LiSrSb in P4/nmm, No. 129 by GAM => average volume per atom 29.4 Å³/atom [experiment: LiSrSb (Pnma): volume 27.29 Å³/atom (diffraction)]
MgAgSe₂O₆ in C2/m, No. 12, ε = +2.4% along [100], all other strain components zero by r2SCAN => density of states N(E) averaged over approximately E_F ± 0.2 eV 0.241 states/eV per atom, strain energy per atom 1.079 meV atom⁻¹, applied uniaxial stress (σ > 0 for tension) 0.980 GPa
In2Ga2AlN5 in R3m by mBJ => hole eff. mass (directional harmonic avg.) 0.613 m0
4H-ZnS, at p = 2.5 GPa by PBEsol => average volume per atom 18.6 Å³/atom [experiment: ZnS (4-layer polytype, P63mc) at ambient pressure: volume 19.81 Å³/atom (diffraction)]
Ca₂AuCu in P4/mmm, No. 123 by r2SCAN+SOC => average volume per atom 22.6 Å³/atom
BiGaF₆ in R3̄, No. 148, +1% biaxial (112̄0) strain at constant perpendicular cell length by LDA => calculated bandgap 4.46 eV
rutile-type IrO₂, uniaxially strained by -1% along [100] by r2SCAN (remark: without LO-TO splitting) => maximum zone-center phonon frequency (no LO-TO splitting) 758 1/cm [experiment: unstrained IrO2 (rutile, P42/mnm): highest zone-centre phonon 752 cm⁻¹ (Raman scattering)]
Mg₂Sn₄Se₅Te in P3m1, No. 156 by LDA => formation energy -0.57 eV per atom
Y2Ni2Te in P-6m2, -1% biaxial strain in the (0001) plane by HSE06 => calculated bandgap 0.00 eV
HfZrSiP in R3m, No. 160, using the HfZrAsP cell parameters by PBEsol => basal-plane ρλ 17.12 10⁻¹⁶ Ω m², ρ × λ parallel to the c axis 13.60 10⁻¹⁶ Ω m²
D022 WNi₃ by WC => density of states N(E) averaged over approximately E_F ± 0.2 eV 0.669 states/eV per atom, Fermi-surface average of v_F 3.182 10⁵ m/s
ZrZn₂ in P6₃/mmc, No. 194 by optB86b-vdW => density of states N(E) averaged over approximately E_F ± 0.2 eV 0.338 states/eV per atom